## L12 FePd3 in Pm-3m
rev-vdW-DF2 results
net moment: 1.1 μB per atom
lab value: saturation moment per atom 1.09 μB (Cu3Au type, 0 K, ordered state)

## Cd$_{6}$Se$_{4}$TeS in Cm
PBEsol+D3(BJ) results
remark: doubtful: it includes the strain energy of another functional's geometry
energy of formation: -0.5 eV per atom

## antimony selenobromide in P3m1, cell parameters taken from SbSeCl
rev-vdW-DF2 results
computed band gap: 0.7 eV
lab value: unstrained SbSeBr (Pnma): band gap 1.92 eV (single crystal, photoconductivity spectrum)

## wurtzite InN in P63mc, -0.8% uniaxial strain along [11-20]
PBE0 results
computed band gap: 1.4 eV
lab value: unstrained InN (wurtzite, P63mc): band gap 0.7 eV (298 K, approximate)

## MgLiN in P42/mmc
GGA-PBEsol results
computed band gap: 0.7 eV
lab value: MgLiN (alloy, Fm-3m): band gap 3.2 eV (photoacoustic spectroscopy)

## YClBr$_{2}$ in C2/m
rVV10 results
remark: doubtful
mean electron mass: 1.20 electron masses

## Al$_{5}$As$_{4}$Sb in I-4, +1.6% axial strain along [001] at fixed cross-section
HSE06 hybrid DFT results
computed smallest direct gap: 2.355 eV

## CoPd$_{5}$ in P-62m, +2.25% equibiaxial strain in (10-10)
MEAM (force field) results
lowest optical phonon at the zone centre (negative if imaginary): 99.16 cm⁻¹

## CsTlIn$_{2}$I$_{4}$ in P2/m, +1% axial strain along [010] at fixed cross-section
GGA-PBEsol results
energy relative to the unstrained cell: 0.313 meV/atom
uniaxial stress, positive in tension: 0.227 GPa

## Ir2PtNiAl2 in P4mm
PET-OMat-S (machine-learned potential) results
bulk modulus: 218 GPa

## Rb2ZrClI2Br3 in Fmm2
mBEEF results
volume: 39 Å³ per atom

## TiMo2Ir in F-43m, on the lattice of TiMo2Al
GGA-PBEsol results
resistivity at 300 K: 54 μΩ cm

## Hf2Ti2O in P4/mmm
PBEsol+DMFT results
largest lasting moment of a d shell in the paramagnet: 0.143 μB
largest instantaneous moment of a d shell: 1.601 μB
mass enhancement of the quasiparticles: 1.131

## Zr₂SSeTe₂ in No. 156
rVV10 results
density of states within about 0.2 eV of the Fermi level: 0.218 states/eV per atom

## NbPd2 in Immm
rev-vdW-DF2 results
volume: 16 Å³ per atom

## NaInSi in P4/nmm
PET-OMAD-S (machine-learned potential) results
bulk modulus: 32 GPa